Within PET-OMAD-S (machine-learned potential), NbLi in No. 51 is found to have a formation energy from the elements of 0.52 eV per atom.

Tl3As5O9 in No. 157 was studied in GGA-PBEsol, where its calculated E_g^dir equals 3.026 eV.

HfZrO4 in I41/a (+2% biaxial strain in the (001) plane) was studied in TPSS, where its electron effective mass m* equals 0.82 m₀.

ordered Ba0.5Ca0.5TiO3 in No. 99 was studied in GGA-PBEsol (remark: doubtful), where its electron effective mass m* equals 0.59 m₀.

Within GLLB-SC, defect chalcopyrite ZnGa2Se4 in I-4 is found to have an electron effective mass m* of 0.16 m₀.

Within PBE+SOC, δ-tungsten mononitride (under biaxial strain of -0.8% in the (0001) plane) is found to have a D(E) averaged from about 0.2 eV below to about 0.2 eV above E_F of 0.519 states/eV per atom and an average Fermi velocity of 6.728 10⁵ m/s.

Within GGA-PBEsol, orthorhombic lanthanum scandate (uniaxial strain ε = +3% along [100]) is found to have a lowest zone-center optical phonon frequency (negative if imaginary) of 88.39 cm^-1.

CoPd in No. 187 was studied in GGA-PBEsol, where its net magnetic moment μ equals 1.08 μB/atom. Measurements on CoPd (alloy, Fm-3m) find a saturation moment per atom of 1.165 μB (magnetic induction).

MnFePtPd in Pmmm was studied in GGA-PBE (remark: not the ground state), where its formation energy from the elements equals -0.17 eV per atom.

InGa2Al3N6 in Cm (+1.5% uniaxial strain along [100]) was studied in GGA-PBEsol, where its hole effective mass m_h* harmonically averaged over directions equals 0.556 m₀, its E(ε) − E(0) equals 2.063 meV per atom and its uniaxial tensile stress (negative in compression) equals 4.205 GPa.

Within GGA-PBE, ordered In0.8Ga0.2As0.2Sb0.8 in No. 160 is found to have a length of lattice vector a of 4.573 Å, a unit-cell edge length c of 56.04 Å, a D_calc of 5.356 g cm⁻³ and an average nearest-neighbor distance of 2.761 Å.

Ag2Co2AlGaO6 in Pmm2 (-1.2% biaxial strain in the (001) plane) was studied in GGA-PBE (remark: not the ground state), where its net magnetic moment μ equals 0.51 μB/atom.

Nb4ZrCN4 in R3m (at 7.5 GPa) was studied in r²SCAN, where its length of lattice vector a equals 3.130 Å, its unit-cell edge length c equals 38.37 Å, its D_calc equals 8.125 g cm⁻³ and its average nearest-neighbor distance equals 2.196 Å.

β-germanium nitride was studied in GGA-PBEsol, where its static ε_r equals 10.1. In experiments on Ge3N4 (phase not stated), the static permittivity is 6.5 (film).

Within GGA-PBE, fcc iron (remark: not the ground state) is found to have an average volume per atom of 10.7 Å^3/atom. In experiments on it, the volume is 11.89 Å³/atom (diffraction).

Within MACE-MPA-0 (machine-learned potential), Fe7Ni in Im-3m (+1.5% uniaxial strain along [110]) is found to have an E(ε) − E(0) of 1.971 meV per atom and a uniaxial tensile stress (negative in compression) of 3.591 GPa.

WMo2Pt6 in No. 12 (uniaxial strain ε = -0.8% along [001]) was studied in PET-OMat-S (machine-learned potential), where its average volume per atom equals 15.3 Å^3/atom.

Within GGA-PBE, Cs2LiGaCl6 in No. 225 (remark: doubtful) is found to have a hole effective mass m_h* harmonically averaged over directions of 1.584 m₀.

Hf4Al2CN in No. 164 (under biaxial strain of +0.5% in the (0001) plane) was studied in DFT-LDA, where its calculated band-gap energy equals 0.00 eV.

3R-molybdenum disulfide was studied in DFT-LDA, where its average volume per atom equals 16.8 Å^3/atom. When it is measured, the volume is 17.68 Å³/atom (diffraction).

Within PBE+D3(BJ), Na3HI2 in No. 123 is found to have an electron effective mass m* of 0.63 m₀.

PbSbAsO6 in No. 163 (under biaxial strain of +2.4% in the (0001) plane) was studied in GGA-PBE (remark: doubtful: it includes the strain energy of another functional's geometry), where its E(ε) − E(0) equals 2.318 meV per atom.

Within GGA-PBEsol, CPb2 in No. 74 is found to have a D_calc of 9.850 g cm⁻³, an average nearest-neighbor distance of 2.235 Å, a length of lattice vector a of 2.836 Å, a cell length b of 13.47 Å, a unit-cell edge length c of 7.525 Å and a first-shell ⟨d⟩ at the Pb site of 2.603 Å.

Within Tersoff (force field), wurtzite SiGe in P63mc is found to have a lowest zone-center optical phonon frequency (negative if imaginary) of 126.1 cm^-1.

Rb2LiMoF6 in No. 225 was studied in GGA-PBE, where its maximum local spin moment equals 1.662 μB.

LaYNi2Se6 in P4/mmm was studied in DFT-LDA (remark: doubtful: it includes the strain energy of another functional's geometry), where its formation energy from the elements equals -0.84 eV per atom.

Within GW (G0W0 from PBE), TiPtSn in No. 216 (fixed TiPtGe cell) is found to have a calculated E_g^dir of 2.122 eV.

Within r2SCAN+SOC, rhombohedral antimony is found to have a calculated band-gap energy of 0.00 eV. As measured, Sb (amorphous) has a band gap of 0.1 eV.

Ta3VO10 in No. 8 was studied in GGA-PBEsol, where its calculated E_g^dir equals 0.806 eV.

ordered GeS0.25Se0.5Te0.25 in No. 6 was studied in HSE06@PBE, where its calculated E_g^dir equals 1.059 eV.

Within PBE+D3(BJ), ordered MoS0.25Se0.25Te1.5 in No. 6 (uniaxial strain ε = -1% along [010]) is found to have a hole effective mass m_h* harmonically averaged over directions of 1.483 m₀, an E(ε) − E(0) of 1.099 meV per atom and a uniaxial tensile stress (negative in compression) of -1.485 GPa.

Within GGA-PBE, In6GaSb7 in No. 160 (under biaxial strain of -0.8% in the (0001) plane) is found to have an average volume per atom of 35.2 Å^3/atom.